First-principles data

InSc3Y4N8 in P2/m (ε_[001] = +2%, uniaxial) was studied in DFT-PBEsol, where its longest distance from N to its first shell of neighbours equals 2.417 Å and its mean transverse strain equals -0.385 %. Within PET-MAD-S 1.6 (machine-learned potential), BAl2N3 in Immm is found to have a lowest optical phonon at the zone centre (negative if imaginary) of -768.7 cm⁻¹. WGe2 in P6222 was studied in DFT-PBEsol, where its energy of formation equals 0.1 eV/atom. TiO2 (titanium dioxide) in P3_221 was studied in DFT-PBE (remark: without LO-TO splitting), where its top optical phonon equals 953 cm-1. When TiO2 (P42/mnm) is measured, the highest zone-centre phonon is 828 cm⁻¹ (300 K, polarised Raman). Within DFT-PBEsol, Pb2HfSnO6 in Pmm2 is found to have a calculated band gap of 2.3 eV. In2PSb in R3m (+1.6% biaxial strain parallel to (11-20), zero out-of-plane strain) was studied in DFT-PBEsol, where its mean distance to the nearest neighbour equals 2.645 Å, its shortest distance from P to its first shell of neighbours equals 2.573 Å and its longest distance from P to its first shell of neighbours equals 2.673 Å. Within HSE06@PBE, AlIn3N4 in C2/m (ε_[010] = +2%, uniaxial) is found to have a calculated band gap of 1.3 eV. Within DFT-PBEsol, TaGeSi in Fdd2 (ε_[100] = +1.5%, uniaxial) is found to have a volume of 15 Å³/atom. Within DFT-PBE, Al7CuW2Ta in Cm (remark: doubtful: the average over energy may be far from the value at the Fermi level itself, and can even change the other way) is found to have a density of states within about 0.4 eV of the Fermi level of 0.397 states/eV per atom. Within PET-OMat-S (machine-learned potential), In2Ga5P7 in R3m (-1.5% biaxial strain in the (0001) plane) is found to have a volume of 22 Å³/atom. WMoO6 in P4/mmm (at 2.5 GPa) was studied in DFT-PBEsol, where its density of states within about 0.2 eV of the Fermi level equals 0.083 states/eV per atom. Within rev-vdW-DF2, AlB3N4 in Pmm2 (external pressure of 1 GPa) is found to have a volume of 10 Å³/atom. Within GW (G₀W₀@PBE), SnGeO4 in Cmmm is found to have a calculated band gap of 2.7 eV. GaScGeSiO7 in P1 was studied in DFT-r2SCAN, where its longest distance from Ga to its first shell of neighbours equals 2.020 Å. A sheet of MoW3S2Se6 (-1.5% biaxial strain in its plane) was studied in Stillinger-Weber (force field), where its energy relative to the unstrained cell equals 6.493 meV/atom and its mean in-plane stress, positive in tension equals -2.348 N/m. Within DFT-PBEsol, alpha-iron ((111)-plane biaxial strain: +3%) is found to have a net moment of 2.2 μB/atom. Experiment gives unstrained Fe (Im-3m) a saturation moment per atom of 2.22 μB (bulk).